First-principles data

ZnSiO₃ (C2/m) ([010] axis strained uniaxially by +3%) was studied in DFT (PBE), where its lowest ω_opt(Γ) (< 0 if imaginary) equals 68.01 cm-1. Experiment gives ScPb2TaO6 (Fm-3m) a highest zone-centre phonon of 823 cm⁻¹ (single crystal, Raman scattering). ScPb₂TaO₆ (Pmm2) was studied in DFT (PBEsol) (remark: without LO-TO splitting), where its top zone-centre optical mode equals 741 cm-1. NaPF6 (Fm-3m) was studied in DFT (PBE), where its electron effective mass equals 0.67 m0. ordered In₀.₅Ga₀.₅N (Cm) ([001] axis strained uniaxially by -4.5%) was studied in DFT (PBEsol), where its cell parameter a equals 12.29 Å, its unit-cell edge length b equals 3.408 Å, its lattice constant c equals 5.578 Å, its calculated density equals 6.748 g/cc, its mean nearest-neighbour distance equals 1.987 Å and its smallest first-neighbour distance of indium equals 2.096 Å. Within B3LYP, ordered PbS₀.₅Te₀.₅ (R-3m) is found to have a calculated lowest direct bandgap of 1.391 eV. Sr₃VMoO₇ (I4mm) was studied in DFT (PBE), where its volume per atom equals 13.2 Å3/atom. Within DFT (PBEsol), La2Ti2O7 (Cmc21) (-1.5% biaxial strain in the (010) plane) is found to have an E(ε) − E(0) of 6.727 meV/atom and an average in-plane normal stress (+ tensile, − compressive) of -5.963 GPa. Within DFT (r2SCAN), Pd₂Ni₅ (C2/m) (treated as non-magnetic) (remark: doubtful: it includes the strain energy of another functional's geometry) is found to have a relative energy E_rel (FM-initialized state taken as zero) of 148.7 meV per Ni atom. Experimentally, Sn (I41/amd) at ambient pressure has a volume of 27.06 Å³/atom (298 K, diffraction). simple cubic Sn (0.5 GPa) was studied in PET-MAD-S 1.6 (machine-learned potential), where its volume per atom equals 28.3 Å3/atom. SrGa₂HfO₆ (R32) was studied in SevenNet-0 (machine-learned potential), where its lowest ω_opt(Γ) (< 0 if imaginary) equals -244.1 cm-1. ordered TiSe₀.₅S₀.₅ (Pmm2) (+3.6% (010) biaxial strain) was studied in SevenNet-l3i5 (machine-learned potential), where its E(ε) − E(0) equals 29.48 meV/atom and its average in-plane normal stress (+ tensile, − compressive) equals 7.847 GPa. Measurements on Sr2CaMoO6 (P21/c) at ambient pressure find a band gap of 2.7 eV (powder, diffuse reflectance). Within GW (G0W0@PBE), Sr₂CaMoO₆ (Fm-3m) (4.5 GPa) is found to have a calculated lowest direct bandgap of 3.589 eV. InLiO (P4/mmm) was studied in DFT (PBEsol), where its electronic DOS in a window of about ±0.2 eV centered on the Fermi energy equals 0.162 states/eV per atom and its mean Fermi speed equals 7.453 10⁵ m/s. MgZn2Se3 (Imm2) (+3% uniaxial strain along [001]) was studied in DFT (r2SCAN), where its electron effective mass equals 0.16 m0. In the lab, Sr (Fm-3m) shows a volume of 56.32 Å³/atom (diffraction). Sr (Im-3m) was studied in DFT (r2SCAN), where its volume per atom equals 55.8 Å3/atom. PtPdNi₂ (Cm) (treated as non-magnetic) was studied in LAK (remark: doubtful: it includes the strain energy of another functional's geometry), where its relative energy E_rel (FM-initialized state taken as zero) equals 304.2 meV per Ni atom. Within DFT (PBEsol), an isolated sheet of Sn₂Pb₂P₂IBr (remark: doubtful) is found to have an IP of 5.09 eV. Hf₂CN (R-3m) (uniaxial [0001] strain of +3%, laterally clamped) was studied in vdW-DF-cx, where its electronic DOS in a window of about ±0.2 eV centered on the Fermi energy equals 0.231 states/eV per atom and its mean Fermi speed equals 8.986 10⁵ m/s. ordered Sn₀.₅Si₀.₅O₂ (Cmmm) was studied in PBE0, where its calculated lowest direct bandgap equals 4.805 eV. Within PET-MAD-S 1.6 (machine-learned potential), ordered RuSn₀.₇₅Si₀.₂₅ (R3) is found to have a heat of formation of -0.11 eV/atom. NaLiFe₄O₆ (P-3m1) was studied in DFT (LDA), where its electronic DOS in a window of about ±0.4 eV centered on the Fermi energy equals 0.629 states/eV per atom, its near-E_F spin polarization equals -48.97 % and its maximum spin magnetic moment on a single atom equals 3.572 Bohr magnetons. CuIn₂SbS₂ (I-4m2) was studied in DFT (PBEsol), where its cell parameter a equals 4.209 Å, its lattice constant c equals 16.84 Å, its calculated density equals 5.334 g/cc and its mean nearest-neighbour distance equals 2.475 Å. Within DFT (PBEsol), an isolated sheet of ZrAsBr (uniaxially strained in-plane by +2.4%, normal to a shortest lattice vector) is found to have an E(ε) − E(0) of 3.445 meV/atom and a σ_2D (uniaxial, tensile positive) of 1.209 N/m. ZnAl2O4 spinel (Fd-3m) (-1.2% biaxial strain in the (001) plane) was studied in HSE06@PBE, where its calculated lowest direct bandgap equals 6.090 eV. Within DFT (PBEsol), YSc2In2N5 (R-3m) (+1% biaxial strain in the (11-20) plane) (remark: doubtful) is found to have an electron effective mass of 0.55 m0. Within optB86b-vdW, MoGePt (I4mm) is found to have a heat of formation of -0.08 eV/atom. Li₂FeO₂F (P-3m1) was studied in PBE+U, where its volume per atom equals 9.1 Å3/atom. Within DFT (PBE), HfSSe (R3m) is found to have a reciprocal of the direction-averaged inverse hole effective mass of 0.335 m0. Within mBJ, GeZr₂TiO₈ (Pmm2) (lattice parameters set to HfZr₂TiO₈ values) is found to have a calculated lowest direct bandgap of 3.175 eV. Within DFT (PBE), TiAl (Pmmm) (P4/mmm site ordering) is found to have a volume per atom of 16.2 Å3/atom. β-H₂CdO₂ ((0001)-plane biaxial strain: +1%, cell clamped out of plane) was studied in PBE+D3(BJ), where its E(ε) − E(0) equals 0.850 meV/atom and its average in-plane normal stress (+ tensile, − compressive) equals 1.575 GPa. Within DFT (LDA), Co4Ni3Cu (Pmmm) (at 6 GPa) is found to have a cell parameter a of 3.375 Å, a unit-cell edge length b of 3.484 Å, a lattice constant c of 6.753 Å, a calculated density of 9.943 g/cc, a mean nearest-neighbour distance of 2.379 Å and a smallest first-neighbour distance of copper of 2.407 Å.